formula; symmetry; theory; result; lab value
Na₂Ta₂W₇H₁₁; I4̄m2; r²SCAN; "density 12.48 g/cm³; cohesive energy 4.60 eV/atom; states at Fermi level 0.23 per eV per atom"; -
NiPdS2; P-4m2; r²SCAN; magnetic moment 0.00 μB/atom; -
Cs₂SnSb₂S₆; P3̄; r2SCAN+rVV10; "shear modulus 16 GPa; Young's modulus 41 GPa"; -
NaLuSe₂; R3̄m; r²SCAN; "energy to give off solid Se 3.87 eV per atom; mass that the first step gives off as Se 44.4 %"; -
Lu3Au3Sb4; I-43d; r2SCAN+rVV10; theoretical band gap 0.78 eV; -
La4CuHg3; P4/mmm; r²SCAN; "largest atomic moment 0.15 μB; magnetisation 0.04 T; size of the spin polarisation at Fermi level 13 %; lead of parallel spins over the best other order 11 meV per magnetic atom"; -
LiMnO₂; I4̄2d; r2SCAN+U; "largest atomic moment 3.19 μB; magnetisation 0.00 T; lead of parallel spins over the best other order -38 meV per magnetic atom"; LiMnO2 (Pmmn): ordered moment 3.69 μB (for Mn, 11 K, neutron powder diffraction)
Pb3Al3SbSi2O14; P321; r2SCAN+rVV10; "density 6.19 g/cm³; energy above competing phases -1 meV/atom; cohesive energy 5.70 eV/atom"; -
Ba₃Yb₂O₅Te; P4/mmm; PBEsol; energy to lift an f electron into the empty bands, in the Hubbard-I limit 7.0 eV; -
KAs4O6(N3); P6/mmm; HSE06; theoretical band gap 4.24 eV; -
GaOCl; Cmcm; r2SCAN+rVV10; magnetic moment 0.00 μB/atom; -
Tl₂NbVO₆; Imm2; r²SCAN; "density 7.47 g/cm³; energy above competing phases 91 meV/atom; cohesive energy 5.37 eV/atom"; -